Calculated properties

Within r²SCAN+U, LaAc3Fe4O12 (Pmc2_1) is found to have a calculated band gap Eg of 2.73 eV.
Within HSE06, Ag2ICl (R32) is found to have a calculated band gap Eg of 2.77 eV.
Ba3NF3 (Pm-3m) was studied in HSE06, where its calculated band gap Eg equals 1.62 eV.
RbNaNi2F6 (P4/mmm) was studied in HSE06, where its calculated band gap Eg equals 6.24 eV.
ThCr2Si2-type KNi2Se2 (I4/mmm) was studied in r2SCAN, where its calculated band gap Eg equals 0.00 eV. When KNi2Se2 (I4/mmm) is measured, the band gap is 0 eV (metallic, no gap).
Within HSE06+D3, NaCuBe2As2 (R-3m) is found to have a calculated band gap Eg of 1.02 eV.
Within HSE06, LiAsO2 (P2/c) is found to have a calculated band gap Eg of 5.13 eV.
Within r2SCAN, AgHgF3 (R3c) is found to have a calculated band gap Eg of 0.33 eV.
Hg4SeF2 (Fmm2) (start: r²SCAN) was studied in GW (G₀W₀@r²SCAN), where its calculated band gap Eg equals 1.94 eV.
Within r²SCAN+rVV10, RbGd3O4F2 (P-3m1) is found to have a calculated band gap Eg of 3.81 eV.
GdHfOs2 (Fm-3m) was studied in r2SCAN, where its calculated band gap Eg equals 0.00 eV.
Within HSE06, Cs2KP7 (Cm) is found to have a calculated band gap Eg of 2.71 eV.
Within HSE06 with spin-orbit coupling, Pb3Te2Se (Imm2) is found to have a calculated band gap Eg of 0.24 eV.
Within r2SCAN, AuTlSb (Pnma) is found to have a calculated band gap Eg of 0.00 eV.
Li2ZnTiO4 (C222_1) was studied in DD-r²SCANH with spin-orbit coupling, where its calculated band gap Eg equals 7.39 eV.
Within HSE06, SnSb2Te4 (R-3m) is found to have a calculated band gap Eg of 0.46 eV.
Within HSE06, Th2ZrO6 (Immm) is found to have a calculated band gap Eg of 5.24 eV.
Within r²SCAN+rVV10, K4BiBr (I4_1/amd) is found to have a calculated band gap Eg of 0.33 eV.
Within r²SCAN+rVV10, PtS2Br6 (P-1) is found to have a calculated band gap Eg of 1.77 eV.
Within HSE06, LiAuF4 (C2/m) is found to have a calculated band gap Eg of 4.42 eV.
LiNiPd2 (I4/mmm) was studied in r2SCAN, where its calculated band gap Eg equals 0.00 eV.
BaCu2SnS4 (P3_121) was studied in HSE06, where its calculated band gap Eg equals 1.77 eV. Experiment gives BaCu2SnS4 (P3121) a band gap of 1.88 eV (UV-vis diffuse reflectance).
NaNbS2 (P63/mmc) was studied in HSE06, where its calculated band gap Eg equals 1.13 eV.
NiCoO(PO4) (C2/c) was studied in r²SCAN+U, where its calculated band gap Eg equals 0.82 eV.
LiCaP (P6_3/mmc) was studied in HSE06, where its calculated band gap Eg equals 1.93 eV.
Within HSE06, Ti3Pt4Sb4 (Amm2) is found to have a calculated band gap Eg of 1.05 eV.
KPtTl (P4/nmm) was studied in HSE06, where its calculated band gap Eg equals 0.00 eV.
LaWN3 (C2/m) was studied in HSE06, where its calculated band gap Eg equals 2.87 eV. Measurements on LaWN3 (R3c) find a band gap of 1.2 eV (powder).
Within r²SCAN+U, MnV2O5 (C2/c) is found to have a calculated band gap Eg of 0.61 eV.
Within PBE, Pb2MgTeO6 (R-3) is found to have a calculated band gap Eg of 2.27 eV.
AgBiTe2 (Fd-3m) was studied in HSE06, where its calculated band gap Eg equals 0.36 eV. In experiments on AgBiTe2 (rocksalt (B1), Fm-3m), the band gap is 0.3 eV.
Within HSE06, Ac2NiH6 (P2_1/m) is found to have a calculated band gap Eg of 1.40 eV.